| crystal | symmetry | method | volume [Å3/atom] | expt. |
|---|---|---|---|---|
| V5IrBe2 | P-4m2 | r2SCAN | 12 | - |
| tetragonal TaCo₂ | #139 | r2SCAN | 13 | TaCo2 (Fd-3m): volume 12.59 Å³/atom (diffraction) |
| PbZn2O4 | Cmmm | r2SCAN | 12 | - |
| tetragonal FeV₂O₄ | - | r²SCAN+U | 11 | FeV2O4 (Fd-3m): volume 10.79 Å³/atom (diffraction) |
| orthorhombic CaAl₂ThO₆ | #51 | HSE06 | 10 | - |
| thiospinel CuTi₂S₄ | - | r2SCAN | 18 | volume 17.89 Å³/atom (293 K, diffraction) |
| tetragonal K₂TlAc₃Se₆ | #141 | r²SCAN+rVV10 | 33 | - |
| monoclinic BePtBr₄ | #15 | HSE06+D3 | 26 | - |
| rhombohedral Ti₂SnN | #166 | r2SCAN | 15 | - |
| tetragonal TiCl₂F | #131 | HSE06+D3 | 20 | - |
| tetragonal CuBeS₂ | #122 | r2SCAN | 16 | - |
| hexagonal SrHgSn | #194 | r²SCAN+rVV10 | 30 | - |
| orthorhombic ScCrZrO₅ | #36 | PBE | 13 | - |
| tetragonal CsIn₄Br₅ | #139 | HSEsol | 38 | - |
| Lu2O3 | R-3c | HSE06 | 14 | Lu2O3 (I213): volume 14.02 Å³/atom (diffraction) |
| cubic RaBaHf₂O₆ | #225 | HSE06 | 15 | - |